First-principles data

Be4SeS3 [P-43m] by optB88-vdW -> formation energy -1.15 eV per atom
Ni2Ge [Pnma], (001) surface, 7.3 Å film by LDA -> work function 4.65 eV
TiO2 [P3121] by r2SCAN -> volume 19.7 Å³ per atom; vs observed: TiO2 (P42/mnm): volume = 10.41 Å³/atom (diffraction)
monoclinic Al6As3PSb2 [C2] by PBEsol+D3 (remark: doubtful: it includes the strain energy of another functional's geometry) -> energy of mixing from Al3As2Sb and Al3P2Sb in the I-4m2 structure 1.595 meV/atom
TaGe2 [P6222] by SCAN (remark: doubtful: it includes the strain energy of another functional's geometry) -> formation energy -0.24 eV per atom
SrZn2As2 [P-3m1], (11-20) surface, 8.5 Å film by PBE -> ionization energy 3.89 eV
tetragonal In2PN [P-4m2] by AM05 -> energy of mixing from InP and InN in the F-43m structure 142.6 meV/atom
WGeSi, (110) slab, thickness t ≈ 12 Å by PBE -> work function 4.34 eV
Ni by r2SCAN -> magnetic moment 0.72 μB per atom; vs observed: saturation moment per atom = 0.6 μB (fcc)
rhombohedral ordered Sr0.5Ca0.5S0.5Te0.5(11-20) [R3m], 4.4 Å slab by PBE -> mean distance to the nearest neighbour 2.786 Å, distance between the film's outermost nuclei 2.925 Å, shortest distance between two atoms 2.648 Å
Au, (111) slab, about 7 Å thick, with palladium in place of the outermost gold by PBEsol -> work function 5.38 eV
FeCo5 [P-6m2], Al substituting for Co (site 2 of 3), 20% Al by RPBE -> density of states within about 0.4 eV of the Fermi level 1.066 states/eV per atom, spin polarisation near the Fermi level -56.24 %, net spin moment of the cell 8.522 μB, largest spin moment on one atom 2.632 μB
rhombohedral ordered Al0.25In0.75As0.25Sb0.75 [R3m] by HSE06 -> calculated band gap 0.66 eV
TaW2Mo [Cmm2], (010) surface, 6.8 Å film by EAM (force field) -> surface energy 2.33 J/m²
tetragonal SnPb4Se5(100) [I4/mmm], 8.5 Å slab by LDA -> surface energy 0.44 J/m²
GaIn4AlSe6, ultrathin sheet by MACE-MPA-0+D3(BJ) (machine-learned potential) -> formation energy -0.49 eV per atom
trigonal TiNbTaN3 [P3] by PBEsol -> density of states within about 0.4 eV of the Fermi level 0.250 states/eV per atom
orthorhombic ordered Hf0.5Zr0.5O2(010) [Pmmn], 7.1 Å slab by PBE -> ionization energy 5.77 eV
GaAlAsBi [R3m], (11-20) surface, 6.3 Å film by LDA -> surface energy 0.57 J/m²
bcc Cr, Ti substitutional, with 12.5% titanium by PBEsol -> lattice constant a 2.852 Å, mean distance from the doped site to its 8 nearest neighbours 2.470 Å, change in volume per atom 4.028 %
L11 NiCu [R-3m], (10-10) surface, 5.0 Å film by RPBE -> density of states within about 0.2 eV of the Fermi level 1.035 states/eV per atom, spin polarisation near the Fermi level -53.38 %, largest spin moment on one atom 0.602 μB
rhombohedral TiSiC2(11-20) [R3m], 6.3 Å slab by PBE -> ionization energy 3.94 eV
monoclinic TaPO(010) [P21/c], 11.4 Å slab by PBE -> work function 4.57 eV
hcp Ru [P63/mmc], Au substituting for Ru, 4.17% Au by r²SCAN+SOC -> density of states within about 0.4 eV of the Fermi level 0.825 states/eV per atom
cubic Ga2RuLi(110) [Fm-3m], 6.4 Å slab by PBE -> mean distance to the nearest neighbour 2.589 Å, distance between the film's outermost nuclei 4.612 Å, shortest distance between two atoms 2.544 Å
monoclinic NiRuGe2(100) [P21], 14.3 Å slab by PET-OMat-S (machine-learned potential) -> surface energy 1.33 J/m²
monoclinic FeNi(100) [C2/m], 12.4 Å slab by r2SCAN -> magnetic moment 1.80 μB per atom
Th2S3-type Ti2O3 [Pnma], (001) surface, 8.1 Å film by PBE -> work function 3.40 eV; vs observed: Ti2O3 (R-3c): work function = 3.9 eV (single crystal, (10-12) face, UHV cleaved)
trigonal Zr10SiAsSb6 [P-31m] by MACE-MPA-0 (machine-learned potential) -> transverse speed of sound in a polycrystal 3.108 km/s, elastic Debye temperature 371.5 K
rhombohedral PbSi9(11-20) [R3m], 5.9 Å slab by LDA (remark: doubtful: the gap is so narrow that the bands may be crossed or inverted) -> calculated smallest direct gap 0.186 eV
tetragonal HfSiSe [P4/nmm] by PBE -> lattice constant a 3.551 Å, lattice constant c 9.151 Å; vs observed: a = 3.63, c = 8.32 Å (tetragonal)
cubic FeCo(110) [Pm-3m], 11.9 Å slab by LDA -> work function 4.88 eV